Computed values

## Al3Pt2 (space group P-3m1), -0.8% isotropic strain within the (0001) plane
optB86b-vdW results
calculated band gap: 0.00 eV

## HfO4Sn (space group I4_1/a)
r2SCAN results
volume: 11.2 Å³/atom

## NbS7SeW3 (space group P3m1)
LDA results
density of states within about 0.4 eV of the Fermi level: 0.209 states/eV per atom

## Pb2Si (space group Imm2), uniaxial strain ε = -1.5% along [100]
LDA results
volume: 32.5 Å³/atom

## MoReS4 (space group P-6m2)
MACE-MPA-0 (machine-learned potential) results
remark: doubtful: it includes the strain energy of another functional's geometry
formation energy: -0.59 eV/atom

## cubic barium titanate (space group Pm-3m), uniaxial strain ε = +1% along [110]
PBEsol results
lowest optical phonon at the zone centre (negative if imaginary): -210.1 cm⁻¹
mean electronic relative permittivity: 6.738
long-wavelength refractive index (mean over directions): 2.596
observed: unstrained BaTiO3 (P4mm): electronic permittivity 5.76 (approximate, square of visible refractive index 2.4); unstrained BaTiO3 (cubic, Pm-3m): refractive index 2.42 (mean index)

## alpha-gallium nitride
B3LYP results
calculated band gap: 3.45 eV
observed: band gap 3.4 eV (wurtzite, optical)

## ordered Ga1.5In0.5O3 (space group Cm)
PBEsol results
formation energy: -1.79 eV/atom

## Ga3SbTe6, sheet
PET-MAD-S 1.6+D3(BJ) (machine-learned potential) results
formation energy: -0.20 eV/atom

## Cl2NbSSe, isolated sheet
PBE0@PBE results
calculated band gap: 3.04 eV

## Pd5AlI2, sheet, +1.5% uniaxial strain in its plane, at right angles to a shortest lattice vector
r2SCAN results
remark: doubtful
density of states within about 0.2 eV of the Fermi level: 0.292 states/eV per atom

## LiAsF6 (lithium hexafluoroarsenate) (space group R-3), +1.6% isotropic strain within the (0001) plane
r2SCAN results
calculated band gap: 6.52 eV

## AgAlS2 (space group P3m1), +2% uniaxial strain along [1-100]
r2SCAN results
remark: without LO-TO splitting
highest zone-center phonon frequency: 439 cm-1

## In2GaAs2Sb (space group P-3m1), -2.4% biaxial strain in the (0001) plane
WC results
remark: doubtful
density of states within about 0.2 eV of the Fermi level: 0.458 states/eV per atom

## FHSn2 (space group P-4m2), under 6 GPa pressure
PBEsol results
volume: 16.5 Å³/atom

## ZnSnO3 (zinc metastannate) (space group C2/m)
PBE+D3(BJ) results
formation energy: -1.49 eV/atom

## GaIn2PSb2 (space group Imm2)
PBEsol results
volume: 29.3 Å³/atom

## GePb3 (space group P-4m2), under 2 GPa pressure
PBE results
lattice constant a: 4.656 Å
lattice constant c: 6.705 Å
density: 7.933 g/cm³
mean distance to the nearest neighbour: 2.825 Å
shortest distance from Ge to its first shell of neighbours: 2.778 Å
longest distance from Ge to its first shell of neighbours: 2.778 Å

## beta-tin-type InSb (space group I-4m2), +0.5% biaxial strain in the (001) plane
r2SCAN results
volume: 27.8 Å³/atom
observed: unstrained InSb (F-43m): volume 33.98 Å³/atom (diffraction)

## Li6O4Zn (space group P4_2/nmc), +1.5% isotropic strain within the (001) plane
HSE06@PBE results
calculated band gap: 5.16 eV

## In2LuO6Sc (space group P-3m1)
WC results
remark: doubtful: it includes the strain energy of another functional's geometry
formation energy: -2.57 eV/atom

## ordered LiCl0.5I0.5 (space group R-3m), -3.6% (10-10) biaxial strain, out-of-plane dimension fixed
TASK results
calculated band gap: 5.56 eV

## ReO3-type tungsten trioxide, +1.6% isotropic strain within the (110) plane
LDA results
remark: doubtful
lowest optical phonon at the zone centre (negative if imaginary): -375.4 cm⁻¹

## CoI4Ni (space group C2/m), +3% isotropic strain within the (100) plane
rev-vdW-DF2 results
density of states within about 0.2 eV of the Fermi level: 0.784 states/eV per atom
spin polarisation near the Fermi level: 46.46 %
largest spin moment on one atom: 1.130 μB
energy relative to the unstrained cell: 13.28 meV/atom
mean in-plane stress, positive in tension: 2.496 GPa

## Ni2PbRu (space group Fm-3m)
PBEsol results
remark: without LO-TO splitting
highest zone-center phonon frequency: 178 cm-1

## ordered Mg0.4Cd0.4Hg0.2S (space group R3m), uniaxial strain ε = -2.25% along [0001]
PBEsol results
mean transverse strain: 0.698 %

## D023 hafnium trialuminide, +2% isotropic strain within the (110) plane
r2SCAN results
density of states within about 0.2 eV of the Fermi level: 0.263 states/eV per atom
energy relative to the unstrained cell: 11.36 meV/atom
mean in-plane stress, positive in tension: 5.198 GPa

## AlAs3In2 (space group I-4m2)
PBE results
shear modulus (Hill average): 29.24 GPa
Young's modulus (Hill average): 74.25 GPa
elastic constant C11: 99.54 GPa
elastic constant C12: 22.10 GPa
elastic constant C13: 40.24 GPa
elastic constant C33: 78.96 GPa

## BiSb (space group P63mc)
PET-OMat-S (machine-learned potential) results
volume: 41.4 Å³/atom

## Ti3C2Ge (space group P63/mmc)
PET-OMAD-S (machine-learned potential) results
volume: 12.0 Å³/atom

## AlB3N4 (space group Imm2), under 1.5 GPa pressure
PBE+D3(BJ) results
lattice constant a: 2.633 Å
lattice constant b: 12.72 Å
lattice constant c: 4.699 Å
density: 2.437 g/cm³
mean distance to the nearest neighbour: 1.497 Å
shortest distance from N to its first shell of neighbours: 1.364 Å

## In4SeS3 (space group P3m1)
optB88-vdW results
remark: doubtful: it includes the strain energy of another functional's geometry
formation energy: -0.61 eV/atom